Simulation summary

* K2NaRhH6 [P-3m1]: BLYP theoretical band-gap energy 2.92 eV
* pyrite-type PtP2 [Pa-3]: HSE06 theoretical band-gap energy 1.80 eV
* YCuC2 [Amm2, orthorhombic]: HISS theoretical band-gap energy 0.00 eV
* YN (yttrium nitride) [P6_3/mmc, hexagonal], applied [1-100]–[11-20] shear of +4.5%: DD-r²SCANH theoretical band-gap energy 1.94 eV; vs experimental value: unstrained YN (Fm-3m): band gap = 1.5 eV
* K2NiF4-type dicalcium silicate: HSE06 theoretical band-gap energy 6.15 eV
* wurtzite BAs [P63mc], +0.5% biaxial strain in the (10-10) plane: GFN1-xTB (tight binding) theoretical band-gap energy 1.99 eV; vs experimental value: unstrained BAs (cubic (zinc blende), F-43m): band gap = 1.82 eV (single crystal, 300 K, UV-visible absorption)
* Zr2Ti2PbSn [I4mm, tetragonal]: PBEsol theoretical band-gap energy 0.00 eV
* TaTiN2 [Cmc2_1, orthorhombic]: HSE06 theoretical band-gap energy 0.00 eV
* TiNb5W2Al4 [I4mm, tetragonal]: HSE06 theoretical band-gap energy 0.00 eV
* B2 RhZr: HSE06 theoretical band-gap energy 0.00 eV; vs experimental value: RhZr (phase not stated): band gap = 0 eV (a metal, no gap)
* Mg3Au2Ag3 [P-62m, hexagonal]: HSE06 theoretical band-gap energy 0.00 eV
* HfAuCu [P4/nmm, tetragonal], in the unit cell of HfPdCu: HSE06 theoretical band-gap energy 0.00 eV
* Cd2SeTe [P4/mmm]: HISS+SOC theoretical band-gap energy 0.00 eV
* LuTaGe4 [Amm2]: HSE06 theoretical band-gap energy 0.00 eV
* W4Si3Ge5 [Imm2, orthorhombic], at 15 GPa: HSE06 theoretical band-gap energy 0.00 eV
* TiO (titanium monoxide) [P-62m, hexagonal], +3% equibiaxial strain in (0001): MN15-L theoretical band-gap energy 0.00 eV